Simulation summary

Formula  Symmetry  System  lab value  Theory  Remark  Result
La2Pd6Si  R-3m  -  -  r²SCAN  -  net magnetic moment μ 0.0 Bohr magnetons per atom
schafarzikite (FeSb2O4)  -  -  volume = 15.60 Å³/atom (diffraction)  r2SCAN+U  -  V/N 16 Å3/atom
Mn2CrMo2O12  Pbcn  -  -  r²SCAN  -  V/N 15 Å3/atom
LaAcN2(10-1)  Cm, monoclinic  atoms: as cut  -  band alignment in G0W0 (on r2SCAN's bands)  -  IP (G0W0) 3.55 eV; EA (G0W0) 2.07 eV
Ba2ZnTeO6  Fm-3m, cubic  -  -  r²SCAN  -  elastic shear modulus 60 GPa; tensile modulus 156 GPa
Si7N8  Imm2, orthorhombic  -  -  G0W0@r2SCAN  -  calculated min. direct gap (G0W0, incl. SOC) 3.93 eV; calculated G₀W₀+SOC gap difference Eg(direct) − Eg(fundamental) 0.17 eV
zinc molybdate  P2/c, monoclinic  -  -  the study of doping limits (r2SCAN, against HSE06's band edges)  -  n-type dopability limit below the conduction-band minimum (CBM) -0.15 eV; VBM-referenced Fermi energy at the hole-doping limit 1.73 eV
TlHf2N3  P-3m1  -  -  HSE06  -  calculated band gap 1.2 eV
IrB  Pnma  -  -  r²SCAN  -  E_f -0.3 eV/atom
Zn2AuScO4  P-3m1, trigonal  -  -  r²SCAN  -  elastic shear modulus 43 GPa; tensile modulus 119 GPa
Co2GeAs3  P21  -  -  r²SCAN  -  bulk modulus B 134 GPa
HfVO5  P2/c  -  -  r2SCAN+U  the magnetic order is undecided  largest local moment 0.73 Bohr magnetons; μ0M 0.00 T; FM stabilisation energy against the most favourable competing order -1 meV per magnetic atom